First-principles data

Task: estimate the DFT (PBE) result for RuAl (P4/mmm) (constrained to the RuIr lattice).
Answer: DOS within ~0.2 eV of E_F 1.170 states/eV per atom, free-carrier plasma energy averaged over all directions 7.419 eV, ab-plane unscreened plasma frequency 7.644 eV, c-axis Drude plasma frequency 6.948 eV, ρ_0λ averaged over transport directions 4.994 10⁻¹⁶ Ω m² and in-plane ρ_0 × λ (⊥ c) 4.652 10⁻¹⁶ Ω m²

Task: estimate the DFT (PBEsol) result for zeta′-Au5Sn (+1.6% strain applied along the [0001] axis).
Answer: DOS within ~0.2 eV of E_F 0.244 states/eV per atom, free-carrier plasma energy averaged over all directions 5.961 eV, ab-plane unscreened plasma frequency 6.386 eV, c-axis Drude plasma frequency 5.005 eV, ρ_0λ averaged over transport directions 13.74 10⁻¹⁶ Ω m² and in-plane ρ_0 × λ (⊥ c) 11.80 10⁻¹⁶ Ω m²

Task: estimate the DFT (PBEsol) result for Rb2Sb2Al2O7 (P-3m1).
Answer: mean atomic volume 18.1 Å³/atom

Task: estimate the DFT (PBEsol) result for cubic ReO3 (Pm-3m) (+1.2% biaxial strain in the (001) plane) (remark: doubtful).
Answer: DOS within ~0.2 eV of E_F 0.222 states/eV per atom

Task: estimate the MACE-MPA-0 (machine-learned potential) result for HfWCN (P3m1).
Answer: mean atomic volume 11.2 Å³/atom

Task: estimate the DFT (r2SCAN) result for Ni2Ga3 (P-3m1) (+1% equibiaxial strain in (0001)).
Answer: DOS within ~0.2 eV of E_F 0.266 states/eV per atom, free-carrier plasma energy averaged over all directions 5.470 eV, ab-plane unscreened plasma frequency 5.858 eV, c-axis Drude plasma frequency 4.596 eV, ρ_0λ averaged over transport directions 13.51 10⁻¹⁶ Ω m² and in-plane ρ_0 × λ (⊥ c) 11.91 10⁻¹⁶ Ω m²

Q: What does DFT (PBEsol) give for AlB2-type YB2?
A: The mean atomic volume is 11.8 Å³/atom.
Experimentally, it has a volume of 11.98 Å³/atom (diffraction).

Q: What does DFT (PBEsol) give for Na2O (Fm-3m) (at 5 GPa)?
A: The mean atomic volume is 12.9 Å³/atom.
As measured, Na2O (Fm-3m) at ambient pressure has a volume of 14.25 Å³/atom (diffraction).